1. Os₂ZrSc (Fm3̄m, No. 225): DFT (r2SCAN) average volume per atom 16.9 Å³/atom
2. Dy6Ni16Si7 (Fm-3m): DFT (r2SCAN) average volume per atom 13.7 Å³/atom
3. Pt₃Sb (Pm3̄m, No. 221): DFT (r2SCAN) average volume per atom 16.7 Å³/atom
4. Au₃La₂CsSi₃ (P6̄m2, No. 187): DFT-PBE average volume per atom 26.4 Å³/atom
5. AuYTe₂ (P4̄2₁m, No. 113): r²SCAN+rVV10 average volume per atom 28.4 Å³/atom
6. Ru₂ScEr (P4/mmm, No. 123): DFT-PBEsol average volume per atom 17.0 Å³/atom
7. LaPdIn (P-62m): DFT (r2SCAN) average volume per atom 24.2 Å³/atom
8. Sn₂TlF₅ (P2₁/m, No. 11): optB86b-vdW average volume per atom 19.4 Å³/atom
9. PbKOF (P4/nmm, No. 129): r²SCAN+rVV10 average volume per atom 22.3 Å³/atom
10. CrCl₂ (P4̄m2, No. 115): r²SCAN+rVV10 average volume per atom 24.1 Å³/atom; vs experimental value: CrCl2 (Pnnm): volume = 23.00 Å³/atom (diffraction)
11. ThBi₂O₄S (R3̄m, No. 166): r²SCAN+rVV10 average volume per atom 16.9 Å³/atom
12. GdOSe (I4/mmm, No. 139): DFT (r2SCAN) average volume per atom 19.9 Å³/atom
13. Nb₅TiB₆S₆ (P31m, No. 157): DFT (r2SCAN) average volume per atom 14.5 Å³/atom
14. Sn₂CuRh₃ (P3̄m1, No. 164): DFT (r2SCAN) average volume per atom 15.4 Å³/atom
15. Zr₃Mg₂ (P3̄m1, No. 164): DFT (r2SCAN) average volume per atom 23.2 Å³/atom
16. PtPbS₂ (P42₁2, No. 90): DFT (r2SCAN) average volume per atom 22.3 Å³/atom
17. NiS (F4̄3m, No. 216): DFT-PBE average volume per atom 16.1 Å³/atom; vs experimental value: NiS (R3m): volume = 13.96 Å³/atom (diffraction)
18. EuBaO₂ (R3̄m, No. 166): DFT (r2SCAN) average volume per atom 18.3 Å³/atom
19. NpPd2As2 (I4/mmm): DFT (r2SCAN) average volume per atom 18.9 Å³/atom
20. Ir₂Ac (Fd3̄m, No. 227): DFT-PBE average volume per atom 20.3 Å³/atom
21. TiCoGa5 (P4/nmm): DFT (r2SCAN) average volume per atom 15.1 Å³/atom
22. AlPdAcSi₂ (I4mm, No. 107): DFT (r2SCAN) average volume per atom 20.1 Å³/atom
23. TiMoO2(PO4)2 (P4/n): DFT (r2SCAN) average volume per atom 11.8 Å³/atom
24. Al₆YSr (P4/nmm, No. 129): DFT (r2SCAN) average volume per atom 21.8 Å³/atom